{"formula": "Fe2PtPd", "sg": "I4/mmm", "xc": "DFT-PBE", "volume per atom [Å^3/atom]": 14.1}
{"formula": "2H delafossite copper(I) aluminate", "measured": "a = 2.863, c = 11.314 Å (delafossite, 2H); CuAlO2 (delafossite, R-3m): density = 5.06 g/cm³", "xc": "DFT-PBEsol", "cell length a [Å]": 2.851, "unit cell dimension c [Å]": 11.29, "D_calc [g/cm^3]": 5.124, "mean nearest-neighbor separation [Å]": 1.869, "shortest O–neighbor distance in the first coordination shell [Å]": 1.856, "longest center-to-vertex distance in the O coordination polyhedron [Å]": 1.908}
{"formula": "InAgLi2", "sg": "F-43m, cubic", "measured": "volume = 17.74 Å³/atom (diffraction)", "xc": "SCAN", "volume per atom [Å^3/atom]": 17.1}
{"formula": "MnFe2", "sg": "C2/m", "case": "-1.5% uniaxial strain along [100]", "xc": "MEAM (force field)", "volume per atom [Å^3/atom]": 11.9}
{"formula": "Si5C4Ge", "sg": "Cm, monoclinic", "xc": "PET-OMAD-S (machine-learned potential)", "compression modulus [GPa]": 173}
{"formula": "Cs2HgS2O6", "sg": "R-3m", "xc": "DFT-PBEsol", "remark": "doubtful", "reciprocal of the direction-averaged inverse hole effective mass [m_0]": 7.133}
{"formula": "D022-Ga3Ti", "sg": "I4/mmm, tetragonal", "case": "uniaxial ε_[110] = -3%, ε⊥ = 0", "xc": "DFT-PBE", "mean density of states in a window of roughly ±0.2 eV centred on EF [states/eV per atom]": 0.346, "average Fermi velocity [10⁵ m/s]": 5.743, "elastic strain energy [meV per atom]": 12.87, "applied uniaxial stress (σ > 0 for tension) [GPa]": -8.589}
{"formula": "Cr4OS3Cl4", "sg": "Pmm2, orthorhombic", "xc": "rev-vdW-DF2", "volume per atom [Å^3/atom]": 19.0}
{"formula": "Al2Sc", "sg": "Fd-3m, cubic", "case": "using the ErAl2 cell parameters", "xc": "DFT-PBEsol", "mean nearest-neighbor separation [Å]": 2.913, "mean bond length between the Sc site and its 16 nearest neighbours [Å]": 3.266}
{"formula": "VTlK2F6", "sg": "Fm-3m, cubic", "xc": "MACE-MPA-0 (machine-learned potential)", "volume per atom [Å^3/atom]": 19.5}
{"formula": "Janus SnSSe", "sg": "P3m1, trigonal", "xc": "rev-vdW-DF2", "remark": "doubtful", "reciprocal of the direction-averaged inverse hole effective mass [m_0]": 0.792}
{"formula": "cubic strontium titanium oxide", "measured": "volume = 11.91 Å³/atom (diffraction)", "xc": "DFT (LDA)", "volume per atom [Å^3/atom]": 11.5}
{"formula": "ScAlO3 (scandium orthoaluminate)", "sg": "C2/c, monoclinic", "xc": "MACE-MPA-0 (machine-learned potential)", "remark": "without LO-TO splitting", "top zone-centre optical mode [cm⁻¹]": 733}
{"formula": "Au2WS4", "sg": "P-42m", "case": "+3% uniaxial strain along [110]", "xc": "PBE+D3(BJ)", "remark": "doubtful", "static dielectric constant κ": 7.7}
{"formula": "NiFeB2", "sg": "Amm2, orthorhombic", "case": "[100] axis strained uniaxially by +1.5%", "xc": "DFT-PBE", "volume per atom [Å^3/atom]": 8.1}
{"formula": "WMoN2", "sg": "Cc", "case": "-3% biaxial strain in the (001) plane", "xc": "DFT-r2SCAN", "longest center-to-vertex distance in the N coordination polyhedron [Å]": 2.229, "relative change in the (001) interplanar spacing [%]": 2.193}
{"formula": "Ga3InSe4", "sg": "P3m1, trigonal", "xc": "DFT (LDA)", "remark": "without LO-TO splitting", "top zone-centre optical mode [cm⁻¹]": 311}
{"formula": "AlGa2P2As", "sg": "I-4m2, tetragonal", "xc": "PBE0@PBE", "computed band gap Eg [eV]": 2.73}
{"formula": "Al2Ga3As5", "sg": "R3m, rhombohedral", "xc": "PET-OMat-S (machine-learned potential)", "volume per atom [Å^3/atom]": 23.7}
{"formula": "NbTaLi2O6", "sg": "R-3, rhombohedral", "case": "+2% biaxial (0001) strain at constant perpendicular cell length", "xc": "HSE06@PBE", "computed band gap Eg [eV]": 4.60}
{"formula": "Zr3HfC3N", "sg": "R3m, rhombohedral", "case": "+0.8% (0001) biaxial strain", "xc": "DFT-PBEsol", "volume per atom [Å^3/atom]": 12.5}
{"formula": "Ti2SnSrSe6", "sg": "P4/mmm, tetragonal", "case": "external pressure of 1.5 GPa", "xc": "DFT-PBE", "(V − V0)/V0 [%]": -2.229}
{"formula": "CsBr (caesium bromide)", "sg": "Fm-3m, cubic", "case": "using the CsCl cell parameters", "xc": "DFT-r2SCAN", "mean nearest-neighbor separation [Å]": 3.501, "mean bond length between the Br site and its 6 nearest neighbours [Å]": 3.501}
{"formula": "wurtzite cuprous iodide", "sg": "P6_3mc, hexagonal", "measured": "CuI (F-43m): band gap = 3.0 eV", "xc": "DFT-HSE06", "computed lowest direct bandgap [eV]": 2.666}
{"formula": "B2 AgSc", "xc": "SevenNet-l3i5 (machine-learned potential)", "compression modulus [GPa]": 70}
{"formula": "CoPt3GeSi3", "sg": "Pm", "xc": "DFT-PBE", "mean bond length between the Co site and its 10 nearest neighbours [Å]": 2.605}
{"formula": "HfTaSi2", "sg": "Pmmn, orthorhombic", "xc": "PET-OMAD-S (machine-learned potential)", "remark": "without LO-TO splitting", "top zone-centre optical mode [cm⁻¹]": 375}
{"formula": "CoRh", "sg": "Imma, orthorhombic", "xc": "DFT-PBEsol", "mean density of states in a window of roughly ±0.4 eV centred on EF [states/eV per atom]": 1.484, "spin polarization ratio near the Fermi energy [%]": -21.79, "maximum spin magnetic moment on a single atom [μ_B]": 1.841}
{"formula": "GaInSe2", "sg": "I222, orthorhombic", "xc": "PET-OMAD-S (machine-learned potential)", "lowest zone-centre optic mode frequency (negative when imaginary) [cm⁻¹]": -44.61}
{"formula": "NbTi7C4", "sg": "R3m, rhombohedral", "xc": "DFT-PBE", "cell length a [Å]": 6.129, "unit cell dimension c [Å]": 14.95, "D_calc [g/cm^3]": 4.875, "mean nearest-neighbor separation [Å]": 2.108, "shortest Ti–neighbor distance in the first coordination shell [Å]": 2.093, "longest center-to-vertex distance in the Ti coordination polyhedron [Å]": 2.114}
{"formula": "beta-BiI", "sg": "C2/m", "case": "+1% uniaxial strain along [100]", "measured": "unstrained BiI (C2/m): volume = 39.78 Å³/atom (diffraction)", "xc": "DFT (LDA)", "volume per atom [Å^3/atom]": 38.5}
{"formula": "MoCrPb2O8", "sg": "I-4m2, tetragonal", "xc": "DFT-PBE", "remark": "doubtful", "volume per atom [Å^3/atom]": 17.0}